formula & space group & system & functional & remark & result & experiment \\
\hline
CuMn2InS4 & I-42m & same cell size and shape as CuMn2InSe4 & TASK & - & computed smallest direct gap 1.578 eV & - \\
Kr & Pm-3n & - & vdW-DF2 & without LO-TO splitting & top optical phonon 87 cm-1 & - \\
Mg3N2 & P-3m1 & - & r²SCAN & - & computed band gap 2.4 eV & Mg3N2 (Ia-3): band gap 2.8 eV \\
Fr2BaSrF6 & Fm-3m & (111) in-plane biaxial strain of -2% & HSE & doubtful: the cell may not be fully relaxed & computed band gap 7.4 eV & - \\
CaClI & C2/m & - & PBEsol+D3 & without LO-TO splitting & top optical phonon 246 cm-1 & - \\
InGaAl2Sb3As & Cm & - & HSE12s & - & computed band gap 1.1 eV & - \\
zinc-blende GaN & F-43m & +3% biaxial strain in the (110) plane, other dimensions held & WC & - & computed smallest direct gap 1.158 eV & unstrained GaN (cubic, F-43m): band gap 3.3 eV \\
zircon-type LuPO4 & I4_1/amd & -3% [001] uniaxial strain & r2SCAN+D4 & - & volume 11 Å³/atom & unstrained LuPO4 (I41/amd): volume 11.40 Å³/atom (diffraction) \\
Cu2AgB & R3m & - & PET-OMat-S (machine-learned potential) & - & lowest optical phonon at the zone centre (negative if imaginary) 68.45 cm⁻¹ & - \\
V4AuC2P & P-6m2 & - & r2SCAN+SOC & - & volume 12 Å³/atom & - \\
RbOsF6 & R-3m & - & GGA-PBEsol & - & elastic constant C44 4.59 GPa; largest spin moment on one atom 1.587 μB; Poisson's ratio (Hill average) 0.303; longitudinal speed of sound in a polycrystal 2.187 km/s; transverse speed of sound in a polycrystal 1.162 km/s; elastic Debye temperature 150.6 K & - \\
4H-ZnS & P6_3mc & 2.5 GPa & GLLB-SC & - & computed band gap 3.8 eV & ZnS (4H, P63mc) at ambient pressure: band gap 3.85 eV \\
Ag2Ru5 & I4/mmm & - & MACE-MPA-0 (machine-learned potential) & - & lowest optical phonon at the zone centre (negative if imaginary) 61.73 cm⁻¹ & - \\
Ru & R-3m & - & GGA-PBEsol & - & lowest optical phonon at the zone centre (negative if imaginary) 134.6 cm⁻¹ & - \\
Ba2Sr2SSe3 & Pmmm & - & GGA-PBEsol & doubtful & mean electron mass 0.39 m_e & - \\
YIn6GaN8 & P3m1 & - & r²SCAN & without LO-TO splitting & top optical phonon 662 cm-1 & - \\